Ba3SiO3 (No. 63) by r²SCAN → volumetric mass density 5.28 g/cc, atomization energy per atom 5.27 eV/atom
Cs5AuSn4 (Cm) by r²SCAN → magnetization M 0.00 μ_B/atom
NiFeVO4 (No. 91) by r2SCAN+U → volumetric mass density 5.22 g/cc, formation energy with respect to competing phases -19 meV atom⁻¹
BaFe3Ge5 (P6/mmm) by r²SCAN (remark: the magnetic order is undecided) → maximum local moment m_max 2.55 Bohr magnetons, magnetization 0.48 T, modulus of the electron spin polarization P(EF) 15 %, energy by which FM order is favored over the best competing order 1.7 meV per magnetic atom
beta-NaFeO2-type MgSnN2 by r²SCAN → magnetization M 0.00 μ_B/atom
Ba3BiN (Pm-3m) by HSE → calculated E_gap 0.51 eV
K3Sb2 (P4/mbm) by r²SCAN → V/N 41.2 Å³ per atom
Fe6ZnInH2 (No. 225) by r²SCAN → E_form 0.05 eV/atom
MgF2·5H2O (No. 15) by r2SCAN+D3 → volumetric mass density 1.62 g/cc, formation energy with respect to competing phases 32 meV atom⁻¹
LuMnGe (No. 129) by r²SCAN → E_form -0.66 eV/atom
HoIr2BeSi (I4mm) by GGA-PBE → V/N 15.7 Å³ per atom
GdMgAu2 (No. 194) by GGA-PBE → volumetric mass density 10.86 g/cc, formation energy with respect to competing phases -23 meV atom⁻¹, atomization energy per atom 3.58 eV/atom, density of states at the Fermi level 0.75 per eV per atom
FeCo3Rh4 (No. 229) by r²SCAN → maximum local moment m_max 3.39 Bohr magnetons, magnetization 1.59 T, modulus of the electron spin polarization P(EF) 77 %, energy by which FM order is favored over the best competing order 68 meV per magnetic atom
Fe3RhN (No. 123) by r²SCAN → V/N 11.8 Å³ per atom
tetragonal TlS (I4/mcm) by HSE → calculated E_gap 1.07 eV [measured: band gap = 0.96 eV (single crystal, thermal gap from intrinsic conductivity normal to the cleavage plane)]
K2CdO2 (No. 60) by GGA-PBE → E_form -1.14 eV/atom
LiCoPO4 (No. 62) by r2SCAN+U → calculated minimum vertical gap between the valence and conduction bands 3.39 eV [measured: optical gap = 4.6 eV (powder, main absorption edge in diffuse reflectance)]
RbNaPbF6 (No. 149) by r²SCAN → magnetization M 0.00 μ_B/atom
Mg2MoO5 (No. 15) by GGA-PBE → magnetization M 0.00 μ_B/atom
BaHfN2 (P4/nmm) by DD-r2SCANH with spin-orbit coupling → calculated E_gap 2.57 eV [measured: band gap = 2.17 eV (polycrystal, optical absorption edge)]
NaCaFeH6 (F-43m) by r²SCAN → magnetization M 0.00 μ_B/atom
Nb6RhGe (No. 200) by GGA-PBE → V/N 17.2 Å³ per atom
KTh2S4Cl (No. 140) by HSE06+D3 → E_form -2.07 eV/atom
Mn4FeCo7Si4 (Amm2) by r²SCAN → maximum local moment m_max 3.09 Bohr magnetons, magnetization 1.28 T, modulus of the electron spin polarization P(EF) 100 %, energy by which FM order is favored over the best competing order 66 meV per magnetic atom
Si2B2ON4 (No. 5) by r²SCAN → magnetization M 0.00 μ_B/atom
Fe7Pt (Im-3m) by r²SCAN → volumetric mass density 9.84 g/cc, formation energy with respect to competing phases 0 meV atom⁻¹, atomization energy per atom 4.91 eV/atom, density of states at the Fermi level 0.33 per eV per atom
nitratine (NaNO3) (No. 167) by GGA-PBE → magnetization M 0.00 μ_B/atom
LuOF (P21/c) by HSE → calculated minimum vertical gap between the valence and conduction bands 6.60 eV
BaSi6ON8 (No. 58), gap: G0W0, wavelength: 589, thickness: 500 by r2SCAN with independent particles and G0W0's gap, at long wavelengths → index of refraction n(λ → ∞) at the independent-particle level 1.90, long-wavelength birefringence in the independent-particle approximation 0.016
LaScBr3Cl3 (No. 146) by GGA-PBE → E_form -2.08 eV/atom
NdMnReO6 (No. 7) by r2SCAN+U → V/N 13.2 Å³ per atom
CaTa2O5Cl2 (No. 139) by r2SCAN+rVV10 → magnetization M 0.00 μ_B/atom